InF3 (R-3c) by HSE06+D3 → computed direct gap Eg^dir 6.51 eV; vs experiment: band gap 8.2 eV
silver orthovanadate (C2/c) by HSE06 → computed direct gap Eg^dir 2.64 eV
3R-silver indium oxide, on the r2SCAN structure by G0W0 from r²SCAN → computed direct gap Eg^dir 2.73 eV; vs experiment: smallest direct gap 3.0 eV (3-layer polytype, powder, diffuse reflectance)
tetragonal tricadmium diphosphide, on the r2SCAN structure by LC-ωPBE → computed direct gap Eg^dir 5.01 eV; vs experiment: band gap 0.55 eV (tetragonal)
caesium dihydrogen phosphate (P2_1/m) by HSEsol → computed direct gap Eg^dir 7.19 eV
lithium trivanadate (P2_1/m) by r²SCAN0 → computed direct gap Eg^dir 4.46 eV
fluorite terbium(IV) oxide, 4f electrons in the valence by PBEsol → computed direct gap Eg^dir 0.76 eV; vs experiment: optical gap 2.0 eV (for charge transfer from O 2p to Tb 4f, at an unstated temperature, by diffuse reflectance)
B1 rubidium chloride, on the r2SCAN+rVV10 structure by QSGW with the vertex → computed direct gap Eg^dir 8.65 eV; vs experiment: band gap 8.5 eV
silver tantalate (R3c) by r²SCAN+D4 → computed direct gap Eg^dir 2.39 eV
cadmium dichloride (R-3m), on the r2SCAN+rVV10 structure by an optimally tuned hybrid with spin-orbit coupling → computed direct gap Eg^dir 6.69 eV; vs experiment: band gap 6.4 eV (single crystal, near-normal-incidence reflectance)
argyrodite-type Ag7AsS6, on the r2SCAN structure by LAK → computed direct gap Eg^dir 1.03 eV
rock salt barium monosulfide (Fm-3m), on the r2SCAN+rVV10 structure by B3LYP → computed direct gap Eg^dir 3.70 eV; vs experiment: smallest direct gap 3.94 eV (NaCl structure, 2 K, at X)
orthorhombic GeS2 (Fdd2) by PBEsol → computed direct gap Eg^dir 2.39 eV
Li2WO6Te (P2_1/c), on the r2SCAN structure by evGW0 → computed direct gap Eg^dir 6.08 eV
CsTbCdSe3 (Cmcm), on the r2SCAN+rVV10 structure by DD-RSH-CAM (remark: 4f levels left out) → computed direct gap Eg^dir 3.78 eV; vs experiment: band gap 2.67 eV (single crystal, (010) face)
In2Na2GeSe6 (Cc) by LAK → computed direct gap Eg^dir 2.05 eV; vs experiment: band gap 2.47 eV (monoclinic)